Calculated properties

DFT (PBE) predicts that ZrGeO4 (space group Pmn21) has a mass per unit volume of 5.520 g/cm^3, an avg. NN distance rNN of 1.962 angstrom, a length of lattice vector a of 3.122 angstrom, a unit-cell edge length b of 9.408 angstrom, a lattice parameter c of 4.668 angstrom and a mean bond length between the Zr site and its 6 nearest neighbours of 2.096 angstrom.

PET-MAD-S 1.6 (machine-learned potential) gives Ta4CN2 (space group I4/mmm) a formation energy per atom of -0.92 eV/atom.

DFT (r2SCAN) gives ordered InP0.25As0.75 (space group Cm) a formation energy per atom of -0.38 eV/atom.

DFT (PBE) predicts that PdNi (space group R-3m) (starting from the R-3m structure) has a total magnetic moment per atom of 0.51 μB per atom.

DFT (LDA) gives GaC2N (space group P222_1) a theoretical lowest direct band-gap energy E_dir of 0.638 eV.

vdW-DF-C09 gives FeNiB2 (space group Amm2) (+2% strain along [010], no Poisson relaxation) a DOS within ~0.2 eV of EF of 0.460 states/eV per atom, a mean Fermi speed of 2.994 10⁵ m/s, a spin polarisation of the electronic states near the Fermi level of 4.76 % and a highest spin magnetic moment among all atomic sites of 0.968 μB.

DFT (PBEsol) predicts that Si4C3Ge (space group P6_3mc) (-4.5% strain along [0001], no Poisson relaxation) has an energy difference ΔE with respect to the unstrained lattice of 35.02 meV/atom and a uniaxial stress (tension positive) of -20.12 GPa.

WC predicts that gallium antimonate (GaSbO4) (space group P3_121) (remark: doubtful: it includes the strain energy of another functional's geometry) has a formation energy per atom of -1.37 eV/atom.

r2SCAN+rVV10 predicts that PbSi3C3Sn (space group P3m1) has an atomic volume of 15.1 Å3/atom.

WC predicts that LaMn2Si2 (space group I4/mmm) has a DOS within ~0.2 eV of EF of 0.618 states/eV per atom, a spin polarisation of the electronic states near the Fermi level of -11.15 % and a highest spin magnetic moment among all atomic sites of 1.890 μB. As measured, LaMn2Si2 (I4/mmm) has an ordered moment of 2.4 μB (for Mn, roughly, the total moment in a canted structure, at 2 K, by neutron diffraction).

DFT (LDA) predicts that CuGa5Se8 (space group P-42m) (under uniaxial strain of -1.2% in the [110] direction) has an energy difference ΔE with respect to the unstrained lattice of 0.926 meV/atom and a uniaxial stress (tension positive) of -1.097 GPa.

HSE06@PBE predicts that Ca2Ta2O7 (space group Fd-3m) (+0.75% biaxial strain in the (111) plane) has a theoretical lowest direct band-gap energy E_dir of 4.299 eV.

PBE+D3(BJ) gives Hf2SSe2Te (space group P3m1) (under 1 GPa) an atomic volume of 23.9 Å3/atom.

DFT (PBE) gives monoclinic indium orthoniobate a conduction-band effective mass of 1.13 m_0.

DFT (PBEsol) gives NbMoN2 (space group P3m1) (under 4 GPa) a DOS within ~0.2 eV of EF of 0.609 states/eV per atom.

rev-vdW-DF2 gives W2NCl8 (space group P-1) (+1% biaxial strain parallel to (001)) (remark: doubtful) a DOS within ~0.4 eV of EF of 0.424 states/eV per atom.

HSE06@PBE gives InGa2AlO6 (space group R3) (-2.4% biaxial strain parallel to (0001)) a theoretical band gap of 4.59 eV.

DFT (PBE) gives L10 NiPt a DOS within ~0.2 eV of EF of 1.460 states/eV per atom, a mean Fermi speed of 3.155 10⁵ m/s, a spin polarisation of the electronic states near the Fermi level of -60.20 % and a highest spin magnetic moment among all atomic sites of 0.803 μB. Experimentally, Ni0.5Pt0.5 (alloy, Fm-3m) has an ordered moment of 0.28 μB (for Ni, magnetic diffuse neutron scattering).

PET-OMat-S (machine-learned potential) predicts that TaSb2BiO10 (space group Amm2) (remark: without LO-TO splitting) has a highest-frequency Γ mode without LO–TO splitting of 898 cm-1.

DFT (PBEsol) gives AlNbO4 (space group P21/c) a minimum distance from O to its nearest neighbors of 1.874 angstrom and a longest O bond length in the first coordination shell of 2.029 angstrom.

PBE+D3(BJ) gives 3R-MoSSe (space group R3m) (remark: without LO-TO splitting) a highest-frequency Γ mode without LO–TO splitting of 437 cm-1. As measured, MoSSe (P3m1) has a highest zone-centre phonon of 442 cm⁻¹ (film, 1 layer, 10 K, Raman).

DFT (LDA) gives WMo3S3Te5 (space group Pm) (at 3 GPa) a conduction-band effective mass of 0.53 m_0.

MACE-MPA-0 (machine-learned potential) predicts that Ti12Pb2TlSn (space group P-6m2) has an elastic stiffness coefficient c11 of 130.6 GPa, an elastic stiffness coefficient c12 of 145.8 GPa, an elastic stiffness coefficient c13 of 73.09 GPa, an elastic stiffness coefficient c33 of 189.2 GPa and an elastic stiffness coefficient c44 of 7.61 GPa.

SevenNet-l3i5 (machine-learned potential) predicts that ordered Mg0.4Zn0.6O (space group Cm) (under uniaxial strain of +1% in the [100] direction) has an energy difference ΔE with respect to the unstrained lattice of 0.590 meV/atom and a uniaxial stress (tension positive) of 1.537 GPa.